First-principles data

[LDA] trigonal GaAl2As2Bi (P3m1), at the lattice parameters of GaAl2As2Sb: bulk modulus = 69 GPa
[MACE-MPA-0 (machine-learned potential)] orthorhombic Mn4Se3Te (Pmm2): bulk modulus = 49 GPa
[MACE-MPA-0 (machine-learned potential)] orthorhombic PtPdSi2 (Pmn21): bulk modulus = 165 GPa
[MACE-MPA-0 (machine-learned potential)] Mn5Co4Ni (P4/mmm): bulk modulus = 172 GPa
[SevenNet-0 (machine-learned potential)] trigonal Zn2EuPAs (P3m1): bulk modulus = 60 GPa
[LDA] tetragonal Cs2BrI (P4/mmm): bulk modulus = 23 GPa
[EAM (force field)] cubic Cu3Ni (Pm-3m): bulk modulus = 133 GPa
[PET-MAD-S 1.6 (machine-learned potential)] ReO3-type AlF3: bulk modulus = 129 GPa; vs experiment: AlF3 (R-3c): bulk modulus 53.06 GPa (powder, 295 K, diamond-anvil X-ray diffraction)
[PET-OMAD-S (machine-learned potential)] trigonal AlInScN3 (P3m1): bulk modulus = 210 GPa
[PBE] rock-salt TiN: bulk modulus = 277 GPa; vs experiment: bulk modulus 325 GPa (cubic)
[SevenNet-l3i5 (machine-learned potential)] monoclinic IrRu2HfO8 (P2/m): bulk modulus = 251 GPa
[PBE+D3(BJ)] tetragonal Ba3Ge2 (P43212): bulk modulus = 30 GPa
[r2SCAN] orthorhombic WThB4 (Cmmm): bulk modulus = 236 GPa
[PET-MAD-S 1.6 (machine-learned potential)] monoclinic Nb4Ta2AsP5 (Cm): bulk modulus = 167 GPa
[Stillinger-Weber (force field)] trigonal Hg3SeTe2 (P3m1): bulk modulus = 45 GPa
[PBEsol] cubic GaOsBa2O6 (Fm-3m) (remark: not the ground state): bulk modulus = 170 GPa
[PBEsol] rhombohedral AlGa2InO6 (R3): bulk modulus = 205 GPa
[SevenNet-0 (machine-learned potential)] Ba2PbSnO6 (P4/mmm): bulk modulus = 115 GPa
[PBEsol] wurtzite CdTe (P63mc), hexagonal wurtzite as starting point: bulk modulus = 42 GPa; vs experiment: CdTe (F-43m): bulk modulus 43.7 GPa
[SevenNet-l3i5 (machine-learned potential)] tetragonal NiCuIrRu (P4mm): bulk modulus = 242 GPa
[PBEsol] cubic PtScSb (F-43m), at the lattice parameters of ScNiSb: bulk modulus = 226 GPa
[MACE-MPA-0 (machine-learned potential)] trigonal GeSi7C7Sn (P3m1): bulk modulus = 160 GPa
[PBE] hexagonal TaC (P63/mmc): bulk modulus = 258 GPa; vs experiment: TaC (rock salt, Fm-3m): bulk modulus 283 GPa (single crystal, from measured single-crystal elastic constants)
[PBEsol] trigonal Zn4CdMgO6 (P3m1): bulk modulus = 131 GPa
[r2SCAN] β-HgS (F-43m): bulk modulus = 58 GPa; vs experiment: HgS (phase not stated): bulk modulus 68.6 GPa
[PBE] orthorhombic InSbPAs (Pmm2) (remark: doubtful: it relaxed to a cell whose proportions differ from the given one's by over 8%): bulk modulus = 37 GPa
[PET-MAD-S 1.6+D3(BJ) (machine-learned potential)] trigonal Sb2STe2 (P3m1): bulk modulus = 35 GPa
[PBEsol] trigonal GaAl5N6 (P31m): bulk modulus = 200 GPa
[PET-OMat-S (machine-learned potential)] tetragonal Zn4Mn3Fe (P4/mmm): bulk modulus = 101 GPa
[Tersoff (force field)] hexagonal diamond Si: bulk modulus = 98 GPa; vs experiment: Si (diamond, Fd-3m): bulk modulus 97.7 GPa (0 K)
[EAM (force field)] hexagonal Al2CuNi (P-6m2) (remark: doubtful: it relaxed to a cell whose proportions differ from the given one's by over 8%): bulk modulus = 74 GPa
[GFN1-xTB (tight binding)] fcc Ir: bulk modulus = 212 GPa; vs experiment: bulk modulus 355 GPa